Computed values

* B1 strontium monotelluride: r²SCAN+rVV10 bulk modulus 37 GPa; vs experimental value: bulk modulus 40 GPa
* Sr$_{3}$Nb$_{4}$O$_{8}$Te (C2/m): GGA-PBEsol bulk modulus 119 GPa
* SrPdO$_{3}$ (Pnma): r²SCAN+rVV10 bulk modulus 162 GPa
* tetragonal sodium tetrathiophosphate (P$\bar{4}$2$_{1}$c): r²SCAN+rVV10 bulk modulus 29 GPa
* Zr$_{2}$ReCN (P4/nmm): GGA-PBEsol bulk modulus 276 GPa
* scandium oxide fluoride (P2$_{1}$/m): r²SCAN bulk modulus 138 GPa
* BiGeTe3 (Cmc21): r²SCAN+rVV10 bulk modulus 23 GPa
* 1T-TiTe2 (P-3m1): r²SCAN+D4 bulk modulus 28 GPa; vs experimental value: bulk modulus 28.6 GPa (1T, CdI2-type trigonal, powder, high-pressure synchrotron XRD)
* Nb8W6O7 (P4/mmm): r²SCAN bulk modulus 264 GPa
* Sc$_{2}$RhIr (P4/mmm): GGA-PBEsol bulk modulus 169 GPa
* Sc$_{3}$N$_{2}$Se (P6$_{3}$/mmc): r²SCAN bulk modulus 156 GPa
* Cu(BF4)F (P-1): r²SCAN+U+rVV10 bulk modulus 21 GPa
* iron(III) arsenate (P2/c): r²SCAN+U bulk modulus 221 GPa
* Fe$_{2}$Al$_{2}$As$_{2}$O$_{9}$ (Pbam): r²SCAN+U bulk modulus 100 GPa
* C$_{2}$H$_{4}$B$_{7}$N$_{7}$ (Pm): r²SCAN+rVV10 bulk modulus 111 GPa
* AgZn$_{3}$ (Pmm2): r²SCAN bulk modulus 101 GPa